Compound	Space group	Method	Result	measured
tetragonal Co2 Rh3 V11	P-4m2	DFT (r2SCAN)	total magnetic moment per atom 0.15 Bohr magnetons per atom	-
rhombohedral Mo2 O8 Pb1 Rb2	R-3m	DFT (r2SCAN)	crystallographic density D_x 5.04 g cm⁻³; signed distance to the hull of all other phases (positive above) 11 meV/atom; cohesive energy (E_coh) 5.07 eV atom⁻¹	-
tetragonal B2 N1 P1	I-42d	r2SCANh	total magnetic moment per atom 0.00 Bohr magnetons per atom	-
orthorhombic Na3 O4 V1	Pmn21	DFT-PBE	formation energy -2.17 eV atom⁻¹	Na3 O4 V1 (phase not stated): formation enthalpy = -1757.9 kJ/mol (298 K)
orthorhombic Cd1 Cs1 Lu1 Te3	Cmcm	r2SCAN+rVV10	V/N 36.1 Å3/atom	volume = 36.40 Å³/atom (293 K, diffraction)
tetragonal Hg1 Sn1 Te4 Tl2	I-42m	DFT-PBE	calculated minimum direct energy gap 0.51 eV	-
NpO3	R-3m	DFT (r2SCAN)	total magnetic moment per atom 0.00 Bohr magnetons per atom	-
LaAcNiO4	I4mm	r2SCAN+U+rVV10	largest atomic magnetic moment 1.60 μB; saturation magnetic polarisation J_s 0.00 T; energy of the lowest non-ferromagnetic order relative to the ferromagnetic state -129 meV per magnetic atom	-